DFT results

1. AgCo3 (P-6m2, no. 187): EAM (force field) lowest q = 0 optical phonon frequency ν_opt (minus sign if imaginary) 70.31 cm⁻¹
2. MoPt5Cu4 (P4/mmm): r2SCAN+D3(BJ)+SOC DOS near EF (about ±0.2 eV) 0.701 states/eV per atom
3. PtFeSc2 (P4/mmm, no. 123): PBEsol+DMFT largest local d moment surviving at long times in the paramagnet 0.196 Bohr magnetons, maximum short-time (τ = 0) d-shell moment 1.651 Bohr magnetons, mass enhancement m*/m 1.157
4. Au2AgCsSe2 (C2/m, no. 12), neutral Se_Ag center, vs. pure elements, 36 atoms/cell: PBEsol formation energy E_f 1.0 eV
5. TiMo2 (P-3m1), (0001) surface, 8.3 Å film: HSE06 calculated electronic band gap 0.0 eV
6. Cu2AgY5 (I4/mcm, no. 140), neutral V_Cu center, vs. pure elements, 32 atoms/cell: PBEsol formation energy E_f 1.0 eV
7. ZnAgY4 (1 0 1) (P4/mmm, no. 123), 10.2 Å thick: PBEsol WF 3.0 eV
8. Sc5Rh6Ga (Immm), (001) surface, 20.0 Å film: HSE06 (remark: doubtful: it includes the strain energy of another functional's geometry) surface formation energy 1.9 J/m^2
9. BiInAg (1 0 0) (Immm, no. 71), 4.2 Å thick: PBEsol surface formation energy 0.6 J/m^2
10. GaCrVTa5 (Pmm2, no. 25): r2SCAN (remark: doubtful) V/N 17 Å³/atom
11. Co3Ga2Ge (Cmmm), neutral Ge vacancy, 24-atom cell, from the pure elements: r2SCAN (remark: doubtful: the cell isn't fully relaxed) formation energy E_f 1.3 eV
12. Ni4Ti5P4 (P-1, no. 2), neutral V_Ti center (11-fold site), vs. pure elements, 26 atoms/cell: HSE06 (remark: doubtful: it includes the strain energy of another functional's geometry) formation energy E_f 3.5 eV
13. CoLa (P6_3/mmc, no. 194): PBEsol lattice constant a 4.668 angstrom, lattice parameter c 4.567 angstrom
14. Ga2In2Ca (1 0 0) (I4/mmm, no. 139), 6.8 Å thick: PET-OMat-S (machine-learned potential) surface formation energy 0.5 J/m^2
15. YSnSi (Fdd2): HISS V/N 24 Å³/atom
16. Sc8C3O (R-3m, no. 166): HISS DOS near EF (about ±0.4 eV) 0.444 states/eV per atom
17. Al2AgAu2Sr (11-20) (P-3m1, no. 164), 8.8 Å thick: r2SCAN WF 4.0 eV
18. In3ScY2Se6 (C2/m, no. 12), Tl_In center (site 2 of 2), 1 out of 12: HSE06 (remark: doubtful: it includes the strain energy of another functional's geometry) ΔE_sub -0.4 eV
19. spinel MgSc2Se4 (Fd-3m): PBEsol calculated electronic band gap 1.0 eV [lab value: optical gap = 2.3 eV (a weak edge, below a stronger one near 2.8 eV, at 295 K, from a Tauc plot of absorption, on a powder)]
20. AlZn5Y6 (0 1 0) (Cmmm, no. 65), 22.5 Å thick: HSE06 (remark: doubtful: it includes the strain energy of another functional's geometry) surface formation energy 1.1 J/m^2
21. Pd2ZrLaSb2 (11-20) (P-3m1, no. 164), 9.1 Å thick: r2SCAN calculated electronic band gap 0.0 eV
22. RhZrMg2 (1 1 0) (P4mm, no. 99), 4.6 Å thick: rMS-RPBEl WF 3.6 eV
23. Cu2Ni3Y (P6/mmm, no. 191), Co_Cu center, 1 out of 12: PBEsol (remark: doubtful) total spin moment ms of the cell 1.93 Bohr magnetons
24. Ag2MgSiTeS3 (Cm, no. 8): r2SCAN average bond length from Te to its 4 closest atoms 2.731 angstrom, average bond length from S to its 4 closest atoms 2.436 angstrom
25. La2Ir3Ga (R-3m): BEEF-vdW DOS near EF (about ±0.4 eV) 0.553 states/eV per atom
26. GaZnNi (P4_2/mmc, no. 131), Fe_Ni center, 25% Fe doping: r2SCAN lattice constant a 4.123 angstrom, lattice parameter c 5.200 angstrom, average distance from the impurity site to the 10 nearest atoms 2.457 angstrom, change in cell volume per atom 0.013 %
27. Ga5Rh6Sc (C2/m, no. 12), neutral V_Rh center (next to 6 Ga, 6 Rh and 2 Sc), vs. pure elements, 36 atoms/cell: r2SCAN formation energy E_f 1.4 eV
28. InZnAg5 (P4/mmm, no. 123), Mg_In center, 1 out of 4: HSE03 DOS near EF (about ±0.4 eV) 0.285 states/eV per atom
29. Hf2TaAlC3 (R3m), neutral Al vacancy, 28-atom cell, from the pure elements: MS-PBEl (remark: doubtful: it includes the strain energy of another functional's geometry) formation energy E_f 4.0 eV
30. CuPdSc2 (P4/mmm, no. 123): MS-B86bl DOS near EF (about ±0.2 eV) 0.646 states/eV per atom, average band velocity magnitude at EF 5.405 10⁵ m/s
31. BiAgSrSe3 (P2_1/m, no. 11): PBEsol incompressibility 44 GPa
32. SnGe7Se8 (Pm), neutral Se vacancy (site 8 of 8), 32-atom cell, from the pure elements: PET-MAD-S 1.6 (machine-learned potential) (remark: doubtful: it includes the strain energy of another functional's geometry) formation energy E_f 2.7 eV